Benchmark for perovskite LaWN3

Band gap: calculated: an optimally tuned hybrid with spin-orbit coupling 1.69 eV; DD-r²SCANH with spin-orbit coupling 1.84 eV; r²SCAN+rVV10 1.39 eV; DFT (PBE) 0.99 eV; G0W0 with spin-orbit coupling 1.77 eV; GW (G₀W₀@r²SCAN) 1.94 eV; HSE06+D3 1.92 eV; QSGW 2.18 eV; DD-RSH-CAM with spin-orbit coupling 1.74 eV; DFT (PBEsol) 0.94 eV; QSGW with the vertex 2.01 eV; r2SCAN meta-GGA 1.47 eV; HSE06 with spin-orbit coupling 1.92 eV; HSE06 hybrid DFT 2.03 eV | lab: 1.2 eV (powder)
Direct gap: calculated: r²SCANh 2.31 eV; HSE06 hybrid DFT 2.27 eV; GW (G₀W₀@r²SCAN) 2.13 eV; G₀W₀@r²SCAN 2.12 eV; DFT (PBEsol) 1.19 eV; QSGW 2.37 eV; QSGW with the vertex 2.20 eV; HSE06+D3 2.17 eV; DFT (PBE) 1.24 eV; r2SCAN meta-GGA 1.69 eV; evGW0 from r²SCAN 2.28 eV; r²SCAN+rVV10 1.62 eV | lab: 2.2 eV (smallest direct gap, powder)